Simulation summary

formula	space group	case	functional	remark	highest optical phonon frequency at Γ [cm⁻¹]	experiment
H2NiO2	P-3m1	+0.75% biaxial strain in the (0001) plane	r²SCAN+rVV10	without LO-TO splitting	3749	unstrained H2NiO2 (P-3m1): highest zone-centre phonon 3634 cm⁻¹ (powder, FTIR spectroscopy)
TiWO5	I4mm	-	SevenNet-l3i5 (machine-learned potential)	without LO-TO splitting	958	-